1. HfNiSi [F-43m]: LAK enthalpy of formation -0.7 eV per atom
2. GdIn [Pm-3m]: r2SCAN net magnetic moment μ 3.7 Bohr magnetons per atom
3. intermetallic CoAl2 [P-3m1, #164], under an applied pressure of 8 GPa: PBE net magnetic moment μ 0.1 Bohr magnetons per atom
4. Mn2SeTe [P4/mmm]: PBEsol (remark: not the ground state) net magnetic moment μ 2.3 Bohr magnetons per atom
5. Ta6NbC7 [R-3m], at 9 GPa: MACE-MPA-0 (machine-learned potential) atomic volume 11 A^3/atom
6. GaAl3As4 (gallium aluminum arsenide) [Pm, #6], [001], [100] shear strain component = +0.75%: PBE electron effective mass m* 0.10 m0
7. Co3NiGeSi3 [R3, #146], (0001) biaxial strain, ε∥ = +2%, ε⊥ = 0: GFN1-xTB (tight binding) strain energy Es 10.67 meV/atom, mean in-plane normal stress in the tension-positive convention 6.611 GPa
8. Al2Se3 [P-3m1], +0.8% uniaxial strain along [1-100]: PBE+D3(BJ) average Poisson strain -0.169 %
9. RuCo3Si4 (ruthenium cobalt silicide) [R3, #146], +1.5% biaxial strain parallel to (0001): PBE strain along the (0001) plane normal -1.164 %
10. Cd3S2Te [I-4m2, #119]: WC bulk modulus 55 GPa
11. TiNb4CN4 [C2/m, #12]: r2SCAN atomic volume 11 A^3/atom
12. SnSi3O8 [Pmmm, #47], +2% biaxial strain parallel to (001): PBEsol longest center-to-vertex distance in the Si coordination polyhedron 1.946 Å, strain along the (001) plane normal -0.485 %
13. Ge2BiSbTe5 [R3m], -1% biaxial strain in the (0001) plane: LDA strain energy Es 1.582 meV/atom, mean in-plane normal stress in the tension-positive convention -0.811 GPa
14. SrRuO3 [P4/mmm]: LDA atomic volume 12 A^3/atom [expt.: SrRuO3 (Pnma): volume = 12.08 Å³/atom (diffraction)]
15. TiNbSe2Te2 [Pm, #6]: optB88-vdW density of electronic states g(E) within roughly 0.2 eV on either side of the Fermi level 0.588 states/eV per atom
16. intermetallic IrCo2Ga3 [P4/mmm, #123]: PBEsol atomic volume 12 A^3/atom
17. SnBiInTe4 (tin bismuth indium telluride), isolated sheet, isotropic in-plane strain of +0.75%: HSE06@PBE calculated direct band gap 1.010 eV
18. HgGeSeTe [P4/mmm, #123], constrained to the HgSnSeTe lattice: r2SCAN density of electronic states g(E) within roughly 0.2 eV on either side of the Fermi level 0.304 states/eV per atom, mean Fermi velocity ⟨vF⟩ 5.973 10⁵ m/s
19. Na2PdC2 (sodium palladium carbide) [P-3m1, #164], under an applied pressure of 10 GPa: HSE06@PBE calculated energy band gap 1.2 eV [expt.: Na2PdC2 (P-3m1) at ambient pressure: smallest direct gap = 2.09 eV (powder, diffuse reflectance)]
20. Ni2GeSi [Pmc21, #26], +1.5% biaxial strain parallel to (001): PBEsol calculated energy band gap 0.0 eV
21. La4BiSb3 (lanthanum bismuth antimonide) [Pm-3m, #221]: PBE atomic volume 36 A^3/atom
22. Al3B5N8 [Pmm2, #25]: HSE06@PBE calculated energy band gap 4.3 eV
23. AsAl2BN4 [Pm, #6], +1.5% biaxial strain parallel to (001): PBEsol0 calculated direct band gap 4.081 eV
24. intermetallic CeIr5 [P6/mmm, #191]: LAK density of electronic states g(E) within roughly 0.2 eV on either side of the Fermi level 1.131 states/eV per atom
25. Ga5AlAs6 (gallium aluminum arsenide) [R3, #146], +2.4% biaxial strain parallel to (0001): HSE06 calculated direct band gap 0.837 eV
26. intermetallic GdNi2Ga9 [P6/mmm, #191]: PBE+U unit-cell edge length a 8.028 Å, lattice constant c 3.774 Å
27. Ga3AsSb2 [Imm2, #44]: PET-MAD-S 1.6 (machine-learned potential) enthalpy of formation -0.3 eV per atom
28. intermetallic Ca2In [Pnma, #62], -2% biaxial strain parallel to (001): PBEsol longest center-to-vertex distance in the Ca coordination polyhedron 3.814 Å, strain along the (001) plane normal 1.212 %
29. Pb2HfSnO6 (lead hafnium tin oxide) [Pmm2, #25]: r2SCAN ρ_calc 9.587 g/cc, average nearest-neighbor distance ⟨dNN⟩ 2.108 Å, unit-cell edge length a 4.116 Å, unit-cell parameter b 5.791 Å, lattice constant c 5.869 Å, mean bond length between the Hf site and its 6 nearest neighbours 2.071 Å
30. HfMoS4 (hafnium molybdenum sulfide), isolated sheet, isotropic in-plane strain of +2.25%: r2SCAN (remark: doubtful: the gap is so narrow that the bands may be crossed or inverted) calculated direct band gap 0.328 eV
31. boron subphosphide [R-3m, #166], under an applied pressure of 6 GPa: LDA (remark: without LO-TO splitting) highest phonon wavenumber at q = 0 (without LO–TO splitting) 1105 cm^-1
32. HfGe2Si3N8 [Pm]: r2SCAN0 calculated energy band gap 5.0 eV